DFT results

CaTl2Si2 [P4mm], under biaxial strain of -1% in the (110) plane; revPBE+D3(BJ) (remark: doubtful); average DOS within approximately ±0.2 eV of the Fermi level: 0.253 states/eV per atom
ZnSnO3 [C2/m]; rigid-ion Morse (force field); B0: 149 GPa
ZnTe; GW (G0W0@PBE); calculated minimum direct band gap: 2.282 eV; vs measured: band gap 2.26 eV (cubic, 300 K)
Sb2Se2Te [R3m], +3% biaxial strain in the (0001) plane, other dimensions held; PET-MAD-S 1.6+D3(BJ) (machine-learned potential); E_strained − E_unstrained: 14.76 meV atom⁻¹; average in-plane stress (σxx + σyy)/2 (tensile > 0): 2.601 GPa
NaNbCl6, ultrathin sheet, both in-plane lattice constants changed by -1.5%; PBEsol; calculated minimum direct band gap: 2.326 eV
HfN [P63/mmc]; r2SCAN (remark: without LO-TO splitting); highest Γ-point phonon frequency: 654 cm⁻¹
YScInN3 [Cmmm]; PET-OMat-S+D3(BJ) (machine-learned potential); E_f: -1.26 eV/atom
Co2SSb2O [Pm]; PBEsol; calculated E_gap: 0.00 eV
Sr5Zn4Al [P4/mmm]; PBE; average DOS within approximately ±0.2 eV of the Fermi level: 0.663 states/eV per atom
Ga4Sn3Pb [I-42m]; MACE-MPA-0 (machine-learned potential); E_f: 0.08 eV/atom
Li4MnCo3O8 [R-3m], -2% biaxial strain in the (0001) plane; PBE; maximum site-projected spin moment: 1.938 Bohr magnetons; E_strained − E_unstrained: 8.253 meV atom⁻¹; average in-plane stress (σxx + σyy)/2 (tensile > 0): -8.076 GPa
MoReC2Se2 [P2/m]; PBE; average DOS within approximately ±0.2 eV of the Fermi level: 0.378 states/eV per atom
Ga3Li [Pm-3m]; r2SCAN; volume: 16.2 A^3/atom
moncheite (PtTe2), under biaxial strain of -1.5% in the (10-10) plane; MACE-MPA-0 (machine-learned potential); volume: 25.6 A^3/atom; vs measured: unstrained PtTe2 (P-3m1): volume 24.43 Å³/atom (diffraction)
SnPtS2Se2 [Pm], [010] axis strained by +2.4%, remaining dimensions unchanged; PBE+D3(BJ); calculated E_gap: 0.00 eV
CdZn4S4Se [R3m]; PBEsol; volume: 20.9 A^3/atom